DFT results

[PBE+D3(BJ)] H2Cd2O2BrCl (P3m1), S_Br defect, 25% S (remark: doubtful): total magnetization of the cell = 1 μB, maximum local spin moment = 0.387 μB
[DFT (PBEsol)] indium gallium arsenide In2GaAs3 (Cm), V_In⁰ defect, 30-atom cell (remark: doubtful): total magnetization of the cell = 0.235 μB, maximum local spin moment = 0.040 μB
[DFT (PBEsol)] HgTe (F-43m), (110) surface, 13.8 Å film: electron affinity (EA) = 4.56 eV; vs observed: HgTe (F-43m): electron affinity = 5.5 eV
[optB88-vdW] Nb3AlCN3 (Pmm2): N(E) within ~0.4 eV of E_F = 0.336 states/eV per atom
[revPBE] In2GaP2As (Imm2), (010) surface plane, 8.2 Å film: calculated band gap = 1.09 eV
[DFT (PBE)] iron orthovanadate (FeVO4) (Cmcm) (remark: not the ground state): formation energy from the elements = -1.85 eV/atom; vs observed: FeVO4 (P-1): formation enthalpy = -277.72 kcal/mol (298 K)
[PBEsol+D3(BJ)] strontium aluminum silicide SrAl2Si2 (P-3m1), In_Si defect, 1 in 12 (remark: doubtful: it includes the strain energy of another functional's geometry): substitution energy = 1.12 eV
[vdW-DF-cx] titanium tin fluoride TiSnF8 (Cmmm) (remark: doubtful): orientationally averaged effective hole mass (harmonic average) = 3.663 m0
[HSEsol] GeTe, (10-10) film, about 7 Å thick, with S for the outermost Te (remark: doubtful: the step to a band edge, which was taken from another method's bands, may not hold here): calculated band gap = 0.00 eV
[DFT (PBE)] Ba-Al compound BaAl4 (I4/mmm), Al_i⁰ defect, 25-atom cell: N(E) within ~0.4 eV of E_F = 0.354 states/eV per atom
[BLYP] tantalum niobium carbide TaNb2C3 (P-3m1), Sb_Nb defect, 1 in 8: N(E) within ~0.4 eV of E_F = 0.310 states/eV per atom
[DFT (PBE)] InGa5As2PSb3 (Cm): crystal density = 5.133 g/cm3, ⟨d_NN⟩ = 2.545 Å, lattice parameter along the a axis = 14.11 Å, lattice parameter b = 4.254 Å, length of lattice vector c = 12.02 Å, lattice angle β of the conventional cell = 115.2 deg
[r2SCAN+rVV10] MoAl5 (P6322), (10-10) surface, 4.3 Å film: WF = 4.53 eV
[B3LYP] yttrium scandium indium nitride YScInN3 (Amm2): calculated band gap = 2.34 eV
[r2SCAN meta-GGA] Hg5SSe4 (R3m): calculated band gap = 0.00 eV
[DFT-LDA] WCSe (Pmn2_1), free-standing 2D crystal, 1 layer: calculated band gap = 0.00 eV
[PW91] alpha-divanadium pentoxide (Pmmn), (010) surface plane, 17.5 Å film: ionization potential (IP) = 6.42 eV
[DFT (PBE)] iron cobalt silicide FeCoSi2 (P2_1), (100) surface plane, 4.4 Å film: maximum local spin moment = 1.826 μB
[PET-OMat-S (machine-learned potential)] chromium molybdenum nitride CrMoN2 (P6_3/mmc), Sn_Mo defect, 1 in 8: substitution energy = 4.51 eV
[DFT (PBE)] manganese diboride (MnB2) (P6/mmm), Mn_B⁰ defect, 24-atom cell, Mn-rich (remark: doubtful: it includes the strain energy of another functional's geometry): E_form = 3.53 eV
[DFT (PBE)] indium aluminum gallium antimonide InAlGa2Sb4 (Pmm2): lattice parameter along the a axis = 4.464 Å, lattice parameter b = 8.941 Å, length of lattice vector c = 6.338 Å
[DFT (PBEsol)] Fe-Sn compound Fe3Sn (Fm-3m) (remark: without LO-TO splitting): highest Γ-point phonon frequency = 256 cm⁻¹
[PET-MAD-S 1.6 (machine-learned potential)] fluorite cadmium difluoride, (110) surface plane, 21.0 Å film: surface formation energy = 0.73 J m⁻²
[DFT (PBEsol)] AgGaSeTe (Cm), (010) surface plane, 5.9 Å film: ⟨d_NN⟩ = 2.645 Å, extent of the slab's atomic coordinates along the surface normal = 3.811 Å, minimum interatomic distance = 2.598 Å
[DFT (PBEsol)] PdAsSe, slab cut parallel to the (110) plane, about 9 Å thick, with S for the outermost Se: ⟨d_NN⟩ = 2.389 Å, height difference Δz between the highest and lowest atoms = 8.133 Å, distance from a substituent to the closest unsubstituted atom of the slab = 2.209 Å
[r2SCAN meta-GGA] WMoSi4 (P4/mmm), neutral Si-on-Mo antisite, 24-atom cell, from the pure elements (remark: doubtful: it includes the strain energy of another functional's geometry): E_form = 6.01 eV
[DFT (PBEsol)] Ni2SiGe (Pmc2_1): V/N = 12.5 Å³ per atom
[DFT (PBE)] cubic barium yttrium tantalate: calculated minimum direct band gap = 3.408 eV; vs observed: band gap = 4.6 eV (powder, diffuse reflectance)
[SevenNet-l3i5 (machine-learned potential)] Li4Mg2SiSn (Cmm2), V_Li⁰ defect (site 1 of 5), 32-atom cell, from the pure elements: E_form = -0.12 eV
[r2SCAN meta-GGA] HfSnSiGeO8 (Cm): electron effective mass = 0.42 m0
[DFT (PBE)] RhPtO4 (Cmmm), Fe substituting for Pt, 1 in 4: N(E) within ~0.4 eV of E_F = 0.567 states/eV per atom, spin polarisation of the electronic states near the Fermi level = 4.11 %, total magnetization of the cell = 1.304 μB, maximum local spin moment = 1.339 μB
[r2SCAN meta-GGA] ilmenite-type potassium metaantimonate, Ca_K defect, 1 in 8: lattice parameter along the a axis = 5.454 Å, length of lattice vector c = 17.75 Å, ⟨d⟩ from the doped site to its 6 NNs = 2.577 Å, per-atom volume change ΔV/V_0 = -0.989 %